Computed values

[r2SCAN+U] Cu1 O3 Y1 (space group Pnma): calculated bandgap = 1.1 eV
[DFT (r2SCAN)] N3 Ni1 Sc4 (space group P6_3/mmc): formation energy from the elements = -1.6 eV per atom
[DFT (r2SCAN)] double perovskite Ba2ScNbO6 (space group Fm-3m): formation energy from the elements = -3.4 eV per atom
[hybrid DFT (HSE06)] CuAu-ordered GaAlN2, temperature: 300: lattice thermal conductivity along the most conductive direction at room temperature from the Boltzmann transport equation with HSE06 = 161.80 W/m·K, average isotopically pure lattice thermal conductivity at room temperature (BTE, HSE06) = 158.62 W/m·K, fraction of the scattering of heat-carrying phonons arising from four-phonon (4ph) processes in an HSE06 Boltzmann transport calculation at room temperature = 2.1 %, phonon mean free path at which the normalized cumulative κL reaches 0.5 (BTE with HSE06, T = 300 K) = 340.3 nm, HSE06 lattice thermal conductivity in the a direction at room temperature from the phonon BTE = 161.80 W/m·K, bb component of the lattice thermal conductivity tensor at room temperature (BTE with HSE06 force constants) = 161.80 W/m·K
[hybrid DFT (HSE06)] Ca1 Dy1 N2 O4 Ta1 Ti1 (space group Pc) (remark: 4f levels left out): calculated direct band gap = 2.82 eV
[hybrid DFT (HSE06)] Bi1 Li1 Se2 (space group R-3m): formation energy from the elements = -0.8 eV per atom
[DFT (r2SCAN)] Al1 Cu3 (space group P6_3/mmc): calculated bandgap = 0.0 eV
[DFT (r2SCAN)] LaSi3O2 (space group P-3m1): modulus of rigidity (G) = 62 GPa, modulus of elasticity = 156 GPa
[r2SCAN+rVV10] Al1 In3 Li1 P3 S1 Te1(001) surface (space group Imm2) (remark: may be polar): surface energy γ = 0.8 J/m2
[Meep, on r2SCAN with the gap of HSE06] Na2 Te2 V1 (space group R-3m): wire-grid polarizer extinction ratio at 193 nm = 29.3 dB, transmission of the wire grid at 193 nm = 27 %
[r2SCAN, from the optical spectrum] Li4 Sb3 Si1 (space group Im-3m): intraband plasma frequency = 8.90 eV
[DFT (LDA)] In1 P1 S4 (space group I-4): average volume per atom = 23 Å³ per atom; vs lab value: volume = 23.87 Å³/atom (diffraction)